First-principles data

Calculations on trigonal Zn$_{2}$CaN$_{2}$ in P$\bar{3}$m1, trigonal (on the r2SCAN structure) with r2SCAN0 yield a calculated band-gap energy of 2.83 eV. Measurements on Zn2CaN2 (P-3m1) find a band gap of 1.8 eV (trigonal P-3m1, powder, 300 K, diffuse reflectance).

With rev-vdW-DF2, we obtain for tetragonal scheelite VBiO$_{4}$ a calculated band-gap energy of 2.14 eV.